First-principles data

* PON (P2_12_12_1): r2SCAN meta-GGA formation energy from the elements -1.27 eV per atom; vs expt.: PON (alloy, I-42d): formation enthalpy = -371.7 kJ/mol (298 K, high-temperature solution calorimetry in sodium molybdate melt)
* MoNi intermetallic (P2_1/m): r2SCAN meta-GGA elastic shear modulus 89 GPa, Young's modulus of elasticity 240 GPa
* TeSeO4 (P2_1): AFQMC on cohesion (against r2SCAN+rVV10) auxiliary-field quantum Monte Carlo correction to the cohesive energy -0.17 eV per atom
* chromium osmium oxide CrOsO4 (P2_1/c): r2SCAN+U magnetization M 0.00 μB/atom
* DyPdGe2 (Immm): GGA-PBE formation energy from the elements -0.76 eV per atom
* lead iridium selenide PbIr2Se4 (C2/m): r2SCAN+rVV10 elastic shear modulus 33.4 GPa, Young's modulus of elasticity 86.7 GPa
* Na2LiPO4 (Pna2_1): r2SCAN meta-GGA mass density 2.58 g/cm³, energy above the convex hull of competing phases 12 meV per atom, E_coh per atom 4.75 eV per atom
* ScTiFe2Co4 (P4/mmm): r2SCAN meta-GGA formation energy from the elements -0.25 eV per atom